Simulation summary

Zr2PtCu, thin (110)-oriented layer, ~9 Å thick, outermost Cu replaced by Ag
functional: DFT (PBE)
average DOS within approximately ±0.2 eV of the Fermi level: 0.916 states/eV per atom

ordered CdS0.6Se0.4 (space group R3m, no. 160), (11-20) facet, 8.5 Å thin film
functional: PET-OMat-S (machine-learned potential)
surface energy: 0.29 J m-2

CoFe (space group Cmmm, no. 65), (100) facet, 7.0 Å thin film
functional: MEAM (force field)
surface energy: 2.45 J m-2

YTaBr3Cl5 (space group P1)
functional: r2SCAN meta-GGA
remark: doubtful: it includes the strain energy of another functional's geometry
mixing energy relative to YTaCl8 and YTaBr8 in the P2 structure: -3.401 meV per atom

Ta2CN (space group Pmma)
functional: r2SCAN meta-GGA
a-axis lattice constant: 5.742 Å
lattice parameter b: 3.004 Å
c lattice constant: 5.211 Å

GeO2 (space group P43212), (001) surface, 9.1 Å film
functional: HSE06@PBE
calculated band gap: 3.68 eV
lab value: bulk GeO2 (rutile, P42/mnm): band gap = 4.68 eV (10 K, optical absorption)

NaBiS2 (space group R-3m), (11-20) surface, 4.1 Å film
functional: PET-OMat-S (machine-learned potential)
surface energy: 0.24 J m-2

Mg3Zn5O8 (space group Pm), F substituting for O (site 2 of 8), 1 in 16
functional: PBE+D3(BJ)
remark: doubtful: it includes the strain energy of another functional's geometry
substitution energy: 0.46 eV

CsKTe3 (space group Cmc2_1, no. 36)
functional: DFT (PBE)
ΔEf: -0.72 eV/atom

SnSi3CGe3 (space group Pm, no. 6)
functional: WC
average DOS within approximately ±0.4 eV of the Fermi level: 0.195 states/eV per atom

Na2SeO3 (space group P321, no. 150), neutral Na vacancy (VNa) (site 1 of 3), 36-atom simulation cell
functional: DFT (PBEsol)
net spin magnetic moment per cell: 0.999 μB
highest spin moment of any atom: 0.044 μB

In2GaSe4 (space group P3m1)
functional: rVV10
average DOS within approximately ±0.2 eV of the Fermi level: 0.443 states/eV per atom

FeVTe4 (space group P-6m2, no. 187), neutral Te vacancy (Vac_Te) (next to 3 Fe), 24-atom simulation cell
functional: rev-vdW-DF2
average DOS within approximately ±0.4 eV of the Fermi level: 0.781 states/eV per atom
spin polarization ratio near the Fermi energy: -39.47 %
net spin magnetic moment per cell: 7.673 μB
highest spin moment of any atom: 1.435 μB

B3 ZnO, neutral Zn vacancy (VZn), 32-atom simulation cell
functional: DFT-LDA
remark: doubtful: the moment doesn't fit the electron count, so bands are partly filled on this k-mesh
calculated widest gap in the density of states around EF: 1.125 eV
calculated occupied-unoccupied gap: 0.000 eV
lab value: undoped ZnO (zinc blende, F-43m): band gap = 3.27 eV

Sr2HfSnO6 (space group P4/m, no. 83)
functional: DFT (PBE)
mean atomic volume: 14.0 A^3/atom

In6As5Sb (space group Cm)
functional: DFT (PBEsol)
mean atomic volume: 29.0 A^3/atom

CdSnIBr3 (space group Cm, no. 8)
functional: rev-vdW-DF2
avg. distance from Br to its 3 NNs: 2.913 Å
avg. distance from I to its 3 NNs: 3.102 Å

MgF2 (space group Pa-3, no. 205), (001) facet, 9.9 Å thin film
functional: DFT (PBEsol)
surface energy: 0.87 J m-2

Sb2Se3 (space group Pnma), sheet, 1 layer
functional: PET-MAD-S 1.6 (machine-learned potential)
remark: doubtful: it includes the strain energy of another functional's geometry
ΔEf: -0.23 eV/atom

wurtzite CdSe, (10-10) facet, 7.4 Å thin film
functional: rVV10
calculated minimum direct band gap: 1.208 eV
lab value: bulk CdSe (P63mc): band gap = 1.7 eV (bulk)

CuCrSe2 (space group R3m, no. 160), (11-20) facet, 7.3 Å thin film
functional: DFT (PBE)
WF: 4.60 eV

ordered CdI1.5Cl0.5 (space group R-3m, no. 166), neutral Cl-on-I antisite defect (ClI), 24-atom supercell, referenced to the pure elements
functional: r²SCAN+D3(BJ)
ΔEf: -0.59 eV

YGa3 (space group P63/mmc), (0001) surface, 4.5 Å film
functional: DFT (PBEsol)
WF: 3.77 eV

CsCl-type CoAl, neutral Al vacancy (VAl), supercell of 32 atoms, under aluminum-rich conditions
functional: DFT (PBEsol)
ΔEf: 3.41 eV

NaLiAl2O4 (space group C2/m), (010) surface, 5.7 Å film
functional: DFT (PBEsol)
calculated band gap: 3.59 eV

CsRb3Pd2Bi2As2 (space group Amm2, no. 38)
functional: DFT-LDA
calculated band gap: 0.30 eV

PdNiSi2 (space group Pmn2_1, no. 31), (010) facet, 10.7 Å thin film
functional: AM05
remark: doubtful: it includes the strain energy of another functional's geometry
surface energy: 1.98 J m-2

α-Hf, (11-20) facet, 4.8 Å thin film
functional: DFT (PBE)
surface energy: 1.81 J m-2

MgZn7O8 (space group P3m1), F substituting for O (site 7 of 8), 1 in 24
functional: PW91
remark: doubtful: it includes the strain energy of another functional's geometry
substitution energy: 0.19 eV

Sc4CN3 (space group Pm-3m, no. 221)
functional: DFT (PBE)
mean atomic volume: 11.8 A^3/atom

orthorhombic Cu2GeSe3 (space group Imm2), (010) surface, 11.9 Å film
functional: r2SCAN meta-GGA
remark: doubtful
average DOS within approximately ±0.2 eV of the Fermi level: 0.117 states/eV per atom

Ti3Nb3Bi2 (space group R32, no. 155), (10-10) facet, 10.8 Å thin film
functional: r2SCAN meta-GGA
average DOS within approximately ±0.2 eV of the Fermi level: 0.888 states/eV per atom